Simulation summary

r²SCAN+rVV10 predicts that C5H6N4 (P-1) has an electron effective mass me* at 14° from c of 1.9 mₑ, an effective mass of conduction electrons along a direction inclined 12° to the reciprocal lattice vector a* of 3.2 mₑ and an electron effective mass at 13° from the normal to the ac plane of 4.9 mₑ. DFT-r2SCAN predicts that Ag1 Hf1 In1 (Pmmn) has a number of electrons in occupied 5d states per Hf atom of 3.0, a centroid of the occupied Hf 5d PDOS (EF = 0) of -1.67 eV, a number of electrons in occupied 4d states per Ag atom of 9.8, a centroid of the occupied Ag 4d PDOS (EF = 0) of -5.06 eV, a number of electrons in occupied 5s states per In atom of 1.2 and a centroid of the occupied In 5s PDOS (EF = 0) of -6.26 eV. DFT-r2SCAN gives B2 Ba2 Be2 O7 (P-6c2) a volume of 12.4 Å³ per atom. r²SCAN+rVV10 gives AgTe2Se4 (P-1) an enthalpy of formation of 0.02 eV atom⁻¹. DFT-r2SCAN predicts that Hf3 Ni2 Sc1 (Pmc21) has a volume of 18.2 Å³ per atom. DFT-r2SCAN predicts that Ga2O3 (Pbcn) has a conduction-band effective mass of 0.24 mₑ. Measurements on Ga2O3 (beta, monoclinic, C2/m) find an electron mass of 0.28 m_e. DFT-r2SCAN gives PrNiP (P63/mmc) a DOS at the Fermi level of 0.64 per eV per atom. DFT-r2SCAN predicts that Al2 Cr1 Cu1 Ir2 V2 (P-4m2) has a relative change in magnetic moment per unit volumetric strain, (dM/M)/(dV/V) of 5.01 and a hydrostatic bulk modulus of 197 GPa. DFT-r2SCAN gives CaIrGaAl3 (Pmma) an unscreened Drude plasma energy of 4.02 eV, a lowest unscreened intraband plasma energy over electric-field directions of 3.19 eV, a lowest bulk plasmon energy of 15.65 eV, an opaque-surface solar absorptance α_sol of 48 %, a luminous transmittance of a 10 nm thick film of 15 % and a width of the photon-energy range with hyperbolic dispersion of 0.00 eV. DFT-r2SCAN gives Ru1 V5 W4 (P4/mmm) a principal component of the electric field gradient at the ruthenium site of -5.35 ×10²¹ V/m², an EFG asymmetry (Ru) of 0.00, a modulus of the ruthenium nuclear quadrupole coupling e²Qq/h of 59.5 MHz and a highest-frequency Ru NQR line of 17.8 MHz. DFT-r2SCAN predicts that Li1 N1 Sr1 (Pnma) has a calculated Eg of 1.15 eV. r²SCAN+rVV10 gives C14H8N6Ni2 (C2/c) an avg. Bader vol. (Ni) of 10.4 Å^3, an avg. Bader vol. (C) of 10.5 Å^3, an avg. Bader vol. (N) of 16.4 Å^3 and an avg. Bader vol. (H) of 5.8 Å^3.